Computed values

Hf2ZnMnO6 (No. 146)
functional: PET-OMat-S (machine-learned potential)
bulk modulus: 145 GPa

Zn3CdO4 (No. 38), (001)-plane biaxial strain: +1%
functional: HSE06@PBE
computed band gap: 1.75 eV
experiment: Zn3CdO4 (alloy, P63mc): band gap = 2.46 eV (film, near-band-edge luminescence)

Al2AsSb (No. 115)
functional: rSCAN
computed band gap: 1.03 eV

MnAu2Al (Fm-3m)
functional: PBE+SOC
net moment: 0.95 μB per atom
experiment: saturation moment per atom = 1.05 μB (L2_1)